DFT results

Compound, Space group, System, experiment, Theory, Remark, Result
Se₂SnZn, R3m, -, -, rev-vdW-DF2, doubtful, c-axis length 23.96 Å
WC-type BRu, -, under biaxial strain of -1% in the (101̄0) plane, "unstrained BRu (P-6m2): a = 2.851, c = 2.855 Å (experimental value quoted from the source's ref. 10)", r2SCAN meta-GGA, -, c-axis length 2.817 Å; theoretical density 9.367 g/cm³; mean NN distance 2.164 Å; shortest bond length from Ru to its first coordination sphere 2.164 Å; d_max from Ru to its first coordination shell 2.172 Å; strain perpendicular to the (101̄0) plane 0.660 %